First-principles data

SrFe2P2 (space group I4/mmm) by GGA-PBEsol => volume 16 Å³/atom
PdF$_{4}$ (space group I4$_{1}$md, No. 109) by SCAN+rVV10 => volume 12 Å³/atom [experiment: PdF4 (Fdd2): volume 12.57 Å³/atom (diffraction)]
CuBi$_{3}$O$_{6}$ (space group P2/m, No. 10) by r2SCAN+D4 => volume 14 Å³/atom
BaWO3 (space group Pm-3m) by r²SCAN => volume 13 Å³/atom
NbAlC (space group P4/nmm) by r²SCAN => volume 13 Å³/atom
Nb$_{2}$MoGa$_{2}$ (space group P4/mbm, No. 127) by r²SCAN => volume 16 Å³/atom
Ba2CaTaO6 (space group C2/m) by GGA-PBEsol => volume 15 Å³/atom
BiSbO$_{4}$ (space group I4$_{1}$/a, No. 88) by PBEsol+U => volume 14 Å³/atom [experiment: BiSbO4 (C2/c): volume 12.86 Å³/atom (293 K, diffraction)]
Mn$_{3}$V$_{3}$Si$_{2}$ (space group Pn-3m, No. 224) by GGA-PBEsol (remark: doubtful) => volume 12 Å³/atom
CdHg$_{5}$S$_{3}$Se$_{3}$ (space group Cm, No. 8) by GGA-PBEsol => volume 27 Å³/atom
MgSc$_{5}$Cu$_{4}$Ni$_{2}$ (space group Cm, No. 8) by PET-OMat-S (machine-learned potential) => volume 16 Å³/atom
Zr$_{3}$SnO$_{8}$ (space group Immm, No. 71) by MACE-MPA-0 (machine-learned potential) => volume 13 Å³/atom